Within r²SCAN+rVV10, Ca$_{8}$Bi$_{5}$As (space group I$\bar{4}$) is found to have a calculated VBM–CBM gap of 0.00 eV.
Within G0W0 with spin-orbit coupling, Ba$_{3}$As$_{2}$P (space group P$\bar{6}$2m) is found to have a calculated VBM–CBM gap of 1.23 eV.
Within r2SCAN, Co$_{2}$BeSi (space group Fm$\bar{3}$m) is found to have a calculated VBM–CBM gap of 0.00 eV.
Within r2SCAN, Mg14AlBi (space group P-6m2) is found to have a calculated VBM–CBM gap of 0.00 eV.
Ba8Ca8La8Bi7AsO48 (space group C2/m) was studied in r²SCANh, where its calculated VBM–CBM gap equals 3.70 eV.
Ca$_{6}$TiO$_{8}$ (space group Fm$\bar{3}$m) was studied in PBE0, where its calculated VBM–CBM gap equals 6.01 eV.
Within HSE06, Sr23PbHf4O32 (space group Cmmm) is found to have a calculated VBM–CBM gap of 4.14 eV.
zinc molybdenum oxide (space group P$\bar{1}$) was studied in DD-r²SCANH with spin-orbit coupling, where its calculated VBM–CBM gap equals 6.46 eV. In experiments on ZnMoO4 (P-1), the optical gap is 3.96 eV (roughly, as the cut-off of a 2 mm thickness, at an unstated temperature, by optical transmission, on a single crystal).
dipotassium pentaselenide (space group P2$_{1}$2$_{1}$2$_{1}$) was studied in HSE06, where its calculated VBM–CBM gap equals 1.60 eV.
Within r²SCAN+rVV10, VMo7S16 (space group P-6m2) is found to have a calculated VBM–CBM gap of 0.00 eV.
Within HSE06, Y$_{3}$ScO$_{6}$ (space group Ia$\bar{3}$) is found to have a calculated VBM–CBM gap of 5.36 eV.
Within r2SCAN, KRh$_{2}$P$_{2}$ (space group I4/mmm) is found to have a calculated VBM–CBM gap of 0.00 eV.